Computed values

According to revPBE, trigonal BaSi2 has an average DOS within approximately ±0.2 eV of the Fermi level of 0.381 states/eV per atom.
At the PBE level, cubic ScPb2BiO6 in Fm-3m shows a volume per atom of 15 Å³/atom.
According to WC, tetragonal ScZnAlC2 in P-4m2 has a calculated bandgap of 0.5 eV.
According to PBEsol, rhombohedral Cd5ZnS6 in R3 (-2% biaxial strain parallel to (0001)) has an out-of-plane strain normal to (0001) of 1.780 %.
According to PBE+U, Gd2FeGa7 in P4mm has an a of 4.179 Å and a length of lattice vector c of 10.97 Å.
According to r²SCAN, In3Cu5O4 in Cm (-3% biaxial strain in the (010) plane) has a calculated bandgap of 0.0 eV.
According to PBEsol, tetragonal NiAl in P4/nmm (cell parameters taken from NiCu) has a product of resistivity and electron mean free path in the ab plane of 6.245 10⁻¹⁶ Ω m² and a product of resistivity and electron mean free path along the c direction of 9.881 10⁻¹⁶ Ω m².
According to PBE, Ga3AlP2As2 in Cm has a lowest ω_opt(Γ) (< 0 if imaginary) of 65.84 cm-1.
At the PBE level, monoclinic ZrSi2N4 in Pm (+1% [100] uniaxial strain) shows a volume per atom of 13 Å³/atom.
At the LDA level, orthorhombic Ga2PN in Ima2 (chemically ordered, C2) shows a ΔEf of -0.4 eV/atom.
According to optB88-vdW, MoRu2Al in Fm-3m (on the lattice of NbRu2Al) has an average DOS within approximately ±0.2 eV of the Fermi level of 1.047 states/eV per atom, an average band velocity magnitude at EF of 2.233 10⁵ m/s, a Voigt–Reuss–Hill shear modulus of 60.73 GPa, an E_Hill of 166.2 GPa, an elastic stiffness coefficient c11 of 257.1 GPa and an elastic stiffness coefficient c12 of 186.1 GPa.
According to PBEsol, orthorhombic Ta3VO10 in Amm2 (remark: doubtful) has an average electron effective mass of 1.32 mₑ.
According to LDA, orthorhombic Pb2SnS2Se in Imm2 (-3% biaxial strain parallel to (001)) has a strain energy Es of 17.84 meV per atom and an average in-plane stress (tensile positive) of -4.015 GPa.
At the LAK level, W6RhPt in P4/mmm (+2% biaxial strain in the (001) plane) shows an average DOS within approximately ±0.2 eV of the Fermi level of 0.814 states/eV per atom.
According to vdW-DF2, cubic CsTlBr3 in Fm-3m (remark: doubtful: the gap is so narrow that the bands may be crossed or inverted) has a calculated minimum direct band gap of 0.630 eV.
According to GW (G₀W₀@PBE), matlockite PbFCl (-4.5% [001] uniaxial strain) has a calculated bandgap of 4.8 eV. When unstrained PbFCl (P4/nmm) is measured, the optical gap is 4.59 eV (single crystal, transmission edge).
At the rev-vdW-DF2 level, Sn2Pt2S7Se in P3m1 shows a ΔEf of -0.5 eV/atom.
At the rev-vdW-DF2 level, SnGeO2 in Pmn21 shows a density of 5.110 g/cm^3, a mean nearest-neighbour (NN) spacing of 2.020 Å, an a of 3.237 Å, a lattice parameter b of 9.866 Å, a length of lattice vector c of 4.546 Å and a mean bond length between the O site and its 3 nearest neighbours of 2.057 Å.
At the rVV10 level, tetragonal ordered In0.5Al0.5P in P-4m2 (under biaxial strain of +2% in the (001) plane, other dimensions fixed) shows a strain energy Es of 8.792 meV per atom and an average in-plane stress (tensile positive) of 2.862 GPa.
According to PBE+SOC, rhombohedral LiInTe2 in R-3m (remark: doubtful) has an average DOS within approximately ±0.4 eV of the Fermi level of 0.263 states/eV per atom.
At the MACE-MPA-0 (machine-learned potential) level, trigonal TaMoSe3Te in P3m1 (remark: doubtful: it includes the strain energy of another functional's geometry) shows a ΔEf of -0.6 eV/atom.
According to PBE, alpha-Co2Si (FM) has a volume per atom of 11 Å³/atom. As measured, Co2Si (Pnma) has a volume of 10.89 Å³/atom (diffraction).
According to PBE, orthorhombic ZrTaC2 in Pmm2 has a ΔEf of -0.2 eV/atom.
At the EAM (force field) level, D03 Fe3Ni (at 6 GPa) shows a volume per atom of 11 Å³/atom.
According to PBEsol, Cs2Pb2Cl3IBr2 in Pmm2 (+2% biaxial strain in the (001) plane) has a volume per atom of 41 Å³/atom.
According to PBEsol, tetragonal perovskite SrRuO3 in I4/mcm (-1.5% biaxial strain parallel to (001)) has a calculated bandgap of 0.0 eV. In experiments on unstrained SrRuO3 (Pnma), the band gap is 0 eV (a metal, no gap).
According to PBE, orthorhombic Ca2TiSnO6 in Pmm2 has a density of 4.354 g/cm^3, a mean nearest-neighbour (NN) spacing of 2.026 Å, an a of 3.952 Å, a lattice parameter b of 7.863 Å, a length of lattice vector c of 4.207 Å and a mean bond length between the Ca site and its 12 nearest neighbours of 2.859 Å.
According to GFN1-xTB (tight binding), tetragonal ordered Si0.5Ge0.5 in I-4m2 (-2.4% biaxial strain parallel to (001)) (remark: without LO-TO splitting) has a maximum zone-center phonon frequency (no LO-TO splitting) of 450 cm-1. In the lab, Si0.5Ge0.5 (diamond-type random alloy, Fd-3m) shows a highest zone-centre phonon of 490 cm⁻¹ (film, 300 K, Raman scattering).
According to PBEsol, orthorhombic FeCoNi in Imm2 (+2% [100] uniaxial strain) has a longest Co–neighbour distance in the first coordination sphere of 2.496 Å and a mean ε_trans of -0.646 %.
At the SevenNet-0 (machine-learned potential) level, monoclinic LaTa3O9 in C2/m (+0.8% [001] uniaxial strain) shows a strain energy Es of 0.465 meV per atom and a uniaxial stress (tension positive) of 1.307 GPa.
At the PBEsol level, rhombohedral ordered Ge0.25Si0.75 in R3m (-1.2% [0001] uniaxial strain) shows a hole eff. mass (directional harmonic avg.) of 0.206 mₑ, a strain energy Es of 1.631 meV per atom and a uniaxial stress (tension positive) of -2.056 GPa.
According to LDA, rhombohedral Mg2Ni3Ga in R-3m (+4.5% strain along the [1-100] axis, no transverse cell relaxation) has an average DOS within approximately ±0.2 eV of the Fermi level of 0.468 states/eV per atom, a strain energy Es of 18.16 meV per atom and a uniaxial stress (tension positive) of 9.421 GPa.